Calculated properties

| formula | symmetry | case | measured | functional | remark | result |
|---|---|---|---|---|---|---|
| PbSnSeTe | R3m | at 2 GPa | - | PET-OMAD-S (machine-learned potential) | without LO-TO splitting | highest optical phonon frequency at Γ 129 cm^-1 |
| Ge4SSeTe2 | Pm | - | - | r²SCAN+rVV10 | doubtful | conduction-band effective mass 0.23 m_e |
| Ba | Im-3m, no. 229 | - | band gap = 0 eV (bcc, a metal, no gap) | optB88-vdW | - | theoretical band gap 0.00 eV |
| RbTlO | P4/nmm | - | - | PBE0@PBE | - | theoretical band gap 1.86 eV |
| Pr2Mn17C2 | C2/m, no. 12 | - | - | GGA-PBE | - | volume per atom 12.8 Å³/atom |
| VRuSi | F-43m, no. 216 | - | - | GGA-PBEsol | - | lowest Γ-point phonon frequency excluding acoustic modes (imaginary reported as negative) 208.7 cm^-1 |
| TaW2Mo2C5 | P-6m2 | P-6m2 order with 7% unlike pairs | - | GGA-PBEsol | - | volume per atom 10.4 Å³/atom |
| Ca2TiGeO6 | P4/mmm, no. 123 | - | - | CHGNet 0.3.0 (machine-learned potential) | - | volume per atom 11.3 Å³/atom |
| Sn3CuO4 | P4mm, no. 99 | - | - | rev-vdW-DF2 | - | DOS within ~0.2 eV of E_F 0.212 states/eV per atom |
| Ge3Sn | P-3m1, no. 164 | - | - | HSE | doubtful: the step to a band edge, which was taken from another method's bands, may not hold here | theoretical band gap 0.00 eV |
| WMoS2Se2 | P-6m2, no. 187 | +1% uniaxial strain along [1-100], other dimensions held | - | DFT-LDA | - | conduction-band effective mass 0.60 m_e |
| MnFeNi2 | I-4m2, no. 119 | -1.5% uniaxial strain along [100] | - | PET-OMat-S (machine-learned potential) | not the ground state | strain energy E_s 1.051 meV per atom; uniaxial normal stress (compression negative) -1.875 GPa |
| Sn4PbGe3 | Pm, no. 6 | +2.25% shear strain between [010] and [001] | - | GFN1-xTB (tight binding) | - | strain energy E_s 0.662 meV per atom; shear stress σ_s 0.281 GPa |
| HfZrS4 | - | 2D sheet, -1.5% biaxial strain in its plane | - | PBE0@PBE | - | EA 4.52 eV |
| cubic double perovskite Ba2MgWO6 | - | +1.6% biaxial strain in the (001) plane, other dimensions held | unstrained Ba2MgWO6 (complex perovskite, Fm-3m): static permittivity = 19 (at microwave frequency) | GGA-PBEsol | - | low-frequency dielectric constant 25.4 |
| Y2In3GaP6 | Pmm2, no. 25 | at 4 GPa | - | GGA-PBEsol | - | theoretical band gap 0.00 eV |
| BaPbZr2O6 | Pmm2 | +2% biaxial strain in the (001) plane | - | HSE06@PBE | - | theoretical band gap 4.67 eV |
| KLiMoO4 | Cm | - | - | GGA-PBEsol | - | conduction-band effective mass 2.62 m_e |
| Ga2Al2N3P | Pm, no. 6 | - | - | PET-OMAD-S (machine-learned potential) | - | Hill-averaged shear modulus G_H 63.21 GPa; isotropic Young's modulus in the Voigt–Reuss–Hill (VRH) scheme 165.3 GPa; Poisson's ratio from the Hill-averaged bulk and shear moduli 0.308; empirically estimated Vickers hardness 9.545 GPa; longitudinal wave velocity of the polycrystalline aggregate 7.290 km s⁻¹; transverse elastic wave velocity in the polycrystal 3.843 km s⁻¹ |
| Sc5BN6 | P3m1 | - | - | GGA-PBEsol | - | volume per atom 12.9 Å³/atom |
| V2Mo2SSe7 | P3m1, no. 156 | - | - | GGA-PBE | - | DOS within ~0.4 eV of E_F 0.287 states/eV per atom; spin polarization P close to the Fermi level -20.25 %; maximum site-projected spin moment 0.850 Bohr magnetons |
| Sc3Al2GaN6 | Pmm2, no. 25 | - | - | HSE | - | theoretical minimum direct energy gap 2.075 eV |
| Ba2ZrTiO6 | P4/mmm, no. 123 | +2.4% shear strain between [100] and [001] | unstrained Ba2ZrTiO6 (alloy, Pm-3m): band gap = 3.3 eV (diffuse reflectance) | GGA-PBEsol | - | theoretical band gap 1.83 eV |
| Mn7FeNi8 | Fmmm | -1% uniaxial strain along [100] | - | PET-OMat-S (machine-learned potential) | doubtful: it relaxed to a cell whose proportions differ from the given one's by over 8% | strain energy E_s 0.154 meV per atom; uniaxial normal stress (compression negative) -0.408 GPa |
| TiPtPd2Si4 | Pm | -2% uniaxial strain along [010] | - | GGA-PBE | - | DOS within ~0.2 eV of E_F 0.551 states/eV per atom |
| RuIrCo | Imm2 | - | - | GGA-PBE | - | lattice constant a 2.678 angstrom; b 3.695 angstrom; length of lattice vector c 7.895 angstrom; density 14.97 g/cm3; average nearest-neighbor distance 2.607 angstrom |
| GaAlNP | P3m1, no. 156 | - | - | LAK | - | formation energy per atom -0.59 eV per atom |
| Al5GaN4As2 | P31m | - | - | SevenNet-0 (machine-learned potential) | - | formation energy per atom -0.62 eV per atom |
| rock salt CuO | - | - | CuO (C2/c): volume = 10.11 Å³/atom (diffraction) | GGA-PBEsol | - | volume per atom 9.1 Å³/atom |
| SMoO6 | P4/mbm | - | - | r²SCAN | - | density 4.342 g/cm3; average nearest-neighbor distance 1.743 angstrom; lattice constant a 4.957 angstrom; length of lattice vector c 6.974 angstrom; ⟨d_NN⟩ (S site, 6-fold coordination) 1.735 angstrom |
| IrAg2CuAl2 | P-4m2, no. 115 | - | - | MACE-MPA-0 (machine-learned potential) | - | formation energy per atom -0.09 eV per atom |
| L12-ordered Fe3Pt | - | - | volume = 14.49 Å³/atom (diffraction) | GGA-PBE | - | volume per atom 13.0 Å³/atom |